DFT results

GFN1-xTB (tight binding) gives trigonal ordered Sn$_{0.2}$Si$_{0.8}$C in P3m1, No. 156 (+4.5% strain along the [11$\bar{2}$0] axis, no transverse cell relaxation) a theoretical band gap E$_{g}$ of 1.8 eV.
GGA-PBEsol predicts that orthorhombic Ba$_{2}$Fe$_{4}$P$_{3}$Br$_{3}$ in Amm2, No. 38 (-1.5% [100] uniaxial strain) has an average DOS within approximately ±0.4 eV of the Fermi level of 0.655 states/eV per atom, a spin polarization near the Fermi level of -27.29 %, a max. atomic spin moment m$_{s}$ of 2.319 μ_B, an elastic strain energy of 0.888 meV per atom and an axial stress under uniaxial loading (tensile positive) of -0.793 GPa.
LDA predicts that orthorhombic Ga$_{6}$P$_{5}$As in C222, No. 21 has a volume of 20 Å³/atom.
MEAM (force field) predicts that Co7FeNi8 in Fmmm has a G$_{VRH}$ of 93.02 GPa, a Hill Young's modulus E$_{H}$ of 242.4 GPa, a Voigt-Reuss-Hill Poisson ratio ν$_{VRH}$ of 0.303, a longitudinal acoustic velocity (polycrystalline average) of 6.120 km/s, a v$_{t}$ (polycrystal) of 3.254 km/s and a Debye temperature Θ$_{D}$ from the average sound velocity of 485.6 K.
GGA-PBE gives hexagonal Ba$_{6}$GeN$_{2}$Te in P$\bar{6}$m2, No. 187 a volume of 33 Å³/atom.
r²SCAN predicts that monoclinic Sn$_{4}$GePb$_{7}$ in Cm, No. 8 has a formation enthalpy of 0.2 eV per atom.
optB88-vdW gives cubic CaLaBi$_{2}$O$_{6}$ in Fm$\bar{3}$m, No. 225 (using the CaLaTi$_{2}$O$_{6}$ cell parameters) (remark: doubtful) an average DOS within approximately ±0.2 eV of the Fermi level of 0.696 states/eV per atom.
HSE predicts that vacancy-ordered double perovskite rubidium hexachlorostannate(IV) in Fm$\bar{3}$m, No. 225 has a theoretical minimum direct band gap of 3.847 eV. In the lab, it shows an optical gap of 4.42 eV (powder, diffuse reflectance).
GGA-PBEsol predicts that trigonal InBNSb in P3m1, No. 156 (+0.75% isotropic strain within the (11$\bar{2}$0) plane) has a lattice strain perpendicular to the (11$\bar{2}$0) planes of -0.430 %.
GFN1-xTB (tight binding) gives In2AsP in P-4m2 (-1.2% biaxial strain in the (001) plane) an elastic strain energy of 1.536 meV per atom and a mean in-plane stress (negative in compression) of -0.748 GPa.
GGA-PBEsol gives orthorhombic zinc indium selenide in Aem2, No. 39 ((001) biaxial strain, ε$_{∥}$ = +2.4%, ε$_{⊥}$ = 0) a CBM effective mass of 0.10 m_e.
RPBE gives orthorhombic AuIn$_{2}$Sn$_{2}$ in Aea2, No. 41 (+4.5% isotropic strain within the (001) plane) a theoretical band gap E$_{g}$ of 0.0 eV.